Computed values

KLuS2 in R-3m, no. 166, at 2 GPa
functional: LDA
cell volume per atom: 22.2 Å³/atom
lab value: KLuS2 (R-3m) at ambient pressure: volume = 24.61 Å³/atom (301 K, diffraction)

Tl2Ga2SeTe3 in Fmm2, no. 42
functional: MACE-MPA-0 (machine-learned potential)
cell volume per atom: 31.7 Å³/atom

InMnO2 in Pna21, no. 33
functional: PBE+U
cell volume per atom: 15.9 Å³/atom

Cd4SSe2Te in Pmm2, no. 25
functional: Stillinger-Weber (force field)
cell volume per atom: 28.4 Å³/atom